Computed values

Sb$_{3}$Se$_{2}$ (R$\bar{3}$m) / SevenNet-l3i5 (machine-learned potential) / volume: 28.8 Å³/atom
intermetallic AuSn$_{2}$ (I4/mcm) / MS1 / volume: 23.1 Å³/atom; vs experimental value: AuSn2 (Pbca): volume = 23.88 Å³/atom (diffraction)
wurtzite boron nitride, uniaxially strained by -3% along [11$\bar{2}$0] / rSCAN / volume: 5.7 Å³/atom; vs experimental value: unstrained BN (F-43m): volume = 5.91 Å³/atom (diffraction)
Pb2C (I-4m2) / HSE / volume: 24.6 Å³/atom
BaSrW$_{2}$O$_{8}$ (barium strontium tungsten oxide) (I$\bar{4}$) / SevenNet-l3i5 (machine-learned potential) / volume: 16.5 Å³/atom
Li$_{2}$Al$_{2}$SSe$_{3}$ (C2) / r²SCAN / volume: 22.3 Å³/atom
intermetallic Zr$_{6}$PtIn (Pm$\bar{3}$) / vdW-DF-cx / volume: 20.7 Å³/atom
Cd$_{2}$ZnSe$_{3}$ (cadmium zinc selenide) (P3m1) / WC / volume: 26.2 Å³/atom
HfTa$_{2}$S$_{5}$Se (P3m1) / HSE06+D3(BJ) / volume: 19.3 Å³/atom
Ba$_{3}$Hf$_{2}$SnO$_{9}$ (barium hafnium tin oxide) (P$\bar{3}$m1) / r²SCAN / volume: 14.4 Å³/atom
Ba$_{2}$SrB$_{2}$O$_{6}$ (R$\bar{3}$m) / PET-OMAD-S (machine-learned potential) / volume: 14.7 Å³/atom
wolframite-type nickel tungstate, under biaxial strain of +3% in the (100) plane / HISS (remark: not the ground state) / volume: 10.9 Å³/atom; vs experimental value: unstrained NiWO4 (P2/c): volume = 10.65 Å³/atom (diffraction)